Calculated properties

- Be2MnCo (space group Fm-3m), point defect Ru(Co), 1/8 substitution: DFT (PBEsol) electronic density of states near the Fermi level (within about 0.4 eV) 0.468 states/eV per atom, spin polarisation in the vicinity of the Fermi level -30.47 %, total spin moment m_s of the cell 25 μ_B, maximum local spin moment 2.536 μ_B
- LiAg(001) slab (space group I41/amd), 4.5 Å slab: DFT (PBE) (remark: doubtful) electronic density of states near the Fermi level (within about 0.2 eV) 0.365 states/eV per atom
- Pd4GeSi3 (space group Pm): r2SCAN meta-GGA (remark: doubtful: it includes the strain energy of another functional's geometry) formation enthalpy -0.48 eV per atom
- copper monoiodide (space group P3m1), sheet, 1 ML: DFT-LDA E_vac − E_VBM 4.99 eV; vs lab value: CuI (F-43m): ionisation energy 6 eV (photoemission threshold)
- MgZnSe2(10-10) slab (space group P63mc), 3.6 Å slab: DFT (PBE) conduction band minimum below the vacuum level 3.52 eV
- VTaC2, (11-20) film, roughly 9 Å in thickness, a {110} face of the cubic parent, outermost vanadium substituted with molybdenum: WC electronic density of states near the Fermi level (within about 0.2 eV) 0.459 states/eV per atom
- PbZnSeTe (space group R3m), sheet, 4 layers: HSE06 hybrid DFT theoretical band gap 0.83 eV
- KCuS2 (space group Cmcm): DFT (PBEsol) Hill shear modulus 7.63 GPa, Young's modulus E in the Hill approximation 20.32 GPa, isotropic Poisson ratio (VRH) 0.331, speed of sound (longitudinal, polycrystalline) 3.535 km/s, shear sound speed (polycrystalline) 1.776 km/s
- PbSi3C3Sn, neutral point defect Sn(Pb) in a sheet, 32-atom supercell: r2SCAN meta-GGA (remark: doubtful) electronic density of states near the Fermi level (within about 0.4 eV) 0.196 states/eV per atom
- PtAg(11-20) slab (space group P-6m2), 8.4 Å slab: DFT (PBE) electron work function 4.64 eV
- strontium pernitride(110) slab (space group I4/mmm), 13.6 Å slab: DFT (PBEsol) (remark: doubtful: it includes the strain energy of another functional's geometry) surface formation energy 0.44 J/m^2
- zinc-blende NbN (space group F-43m), (110) surface, 16.8 Å film: DFT-LDA electronic density of states near the Fermi level (within about 0.2 eV) 0.484 states/eV per atom
- cubic indium monophosphide(110) slab (space group F-43m), 10.5 Å slab: DFT (PBE) conduction band minimum below the vacuum level 4.13 eV; vs lab value: electron affinity 4.4 eV ((110) face, derived from the photoelectric threshold)
- Pt3Al (space group I4/mcm): DFT (PBE) electronic density of states near the Fermi level (within about 0.4 eV) 0.524 states/eV per atom
- trisilicon tetranitride, (0001) film, ≈7 Å thick, N → As substitution at the outermost N sites: DFT (PBEsol) E_vac − E_VBM 5.36 eV
- SnMoS4 (space group Cm), sheet, 2 layers thick: PBE+D3(BJ) electronic density of states near the Fermi level (within about 0.2 eV) 0.335 states/eV per atom